DFT results

BiGaO3 (R-3c) was studied in r2SCAN, where its hole mass (harmonic mean over directions) equals 0.981 m_e.

Be4KAs3 (P4/mmm) was studied in r2SCAN, where its hole mass (harmonic mean over directions) equals 0.284 m_e.

Within TM, KPtO6I (P312) (remark: doubtful) is found to have a hole mass (harmonic mean over directions) of 7.731 m_e.

ordered KTa0.25Nb0.75N2 (P-4) was studied in TASK, where its hole mass (harmonic mean over directions) equals 1.034 m_e and its median energy of the optical transitions equals 6.049 eV.

Within mBJ, Ti3Sr2BaO9 (P-3m1) (+2.4% axial strain in the [11-20] direction) (remark: doubtful: the result may have an error that comes from the set-up or the analysis) is found to have a hole mass (harmonic mean over directions) of 1.422 m_e.

Within vdW-DF-cx, ZnCd2SSe2 (Cmc2_1) (+2.4% axial strain in the [100] direction) is found to have a hole mass (harmonic mean over directions) of 0.274 m_e.

Within rev-vdW-DF2, WSe2 (P-6m2) (shear strain of +5.4% between the [11-20] and [1-100] directions) is found to have a hole mass (harmonic mean over directions) of 0.993 m_e, an energy relative to the unstrained cell of 14.41 meV/atom and a shear stress of 4.008 GPa. In experiments on WSe2 (monolayer, P63/mmc), the hole mass is 0.45 m_e (monolayer, temperature dependence of Shubnikov-de Haas oscillation amplitude).

Within r2SCAN+rVV10, C32H22O2 (P2_1/c) (at p = 2 GPa) is found to have a hole mass (harmonic mean over directions) of 0.669 m_e.